Calculated properties

Task: estimate the HISS result for MoRh4 (space group I4/mmm).
Answer: volume per atom 13.7 Å³ per atom

Q: What does LDA give for a neutral Ag vacancy in AgMnBr3 (space group C2/m) (30 atoms/cell)?
A: The net spin magnetization integrated over the cell is 29 μB and the largest single-site spin moment (m_max) is 4.668 μB.

Task: estimate the HSEsol result for neutral antisite Ta on the Sn sublattice in TaSn2 (space group I4/mcm) (24 atoms/cell).
Answer: D(E) averaged from about 0.4 eV below to about 0.4 eV above E_F 0.367 states/eV per atom

Q: What does PBEsol give for Ba6Zn2HgIn3 (space group Immm)?
A: The volume per atom is 34.7 Å³ per atom.

Task: estimate the r2SCAN result for a Tl-on-In substitution in chalcopyrite silver indium diselenide (1-in-8 replacement).
Answer: substitution energy 1.16 eV

Q: What does PBEsol give for an Au-on-Ag substitution (site 3 of 3) in Ag3Cu3P2S8 (space group P1) (1-in-6 replacement)?
A: The calculated largest E_g near the Fermi energy is 0.937 eV and the calculated gap between the highest occupied and lowest unoccupied levels is 0.937 eV.
In the lab, undoped Ag1.5Cu1.5PS4 (alloy, Pmn21) shows a band gap of 2.37 eV (diffuse reflectance).

Q: What does r2SCAN give for a neutral C vacancy (site 1 of 2) in V4C3 (space group Cmmm) (28-atom cell, V-rich growth conditions)?
A: The defect formation energy is 0.85 eV.

Q: What does AM05 give for a Hf-on-Sc substitution in Sc2Ru3Ni (space group R-3m) (1-in-8 replacement)?
A: The D(E) averaged from about 0.4 eV below to about 0.4 eV above E_F is 0.892 states/eV per atom.

Task: estimate the PBEsol result for TiTa6W5 (space group Immm).
Answer: K_0 242 GPa

Q: What does AM05 give for Na2CdSiSe2S2 (space group C2)?
A: The volume per atom is 22.4 Å³ per atom.

Task: estimate the PBEsol+DMFT result for a Li-on-Ru substitution in Ba2LaRuO6 (space group R-3) (1-in-4 replacement) (remark: not the ground state).
Answer: largest lasting magnetic moment of any d shell in the paramagnetic regime 2.241 μB and maximum short-time (τ = 0) d-shell moment 2.586 μB

Q: What does r2SCAN give for NaMoO3F(010) surface (space group P2_1/m) (7.4-Å-thick slab)?
A: The γ_surf is 0.41 J/m^2.

Task: estimate the DD-RSH-CAM result for a S-on-Te substitution in ordered CdSe0.5Te0.5 (space group I-42d) (1-in-8 replacement).
Answer: calculated gap between the highest occupied and lowest unoccupied levels 1.485 eV

Q: What does r2SCAN give for TaW2(001) surface (space group C2/m) (18.2-Å-thick slab)?
A: The E_vac − E_F is 3.78 eV.

Q: What does PBEsol give for a Si-on-Sb substitution in In5NAs3Sb (space group R3m) (1-in-4 replacement)?
A: The substitution energy is 0.52 eV.

Task: estimate the r2SCAN result for a N-on-O substitution in Y2BiO2 (space group I4/mmm) (1-in-10 replacement).
Answer: substitution energy 4.28 eV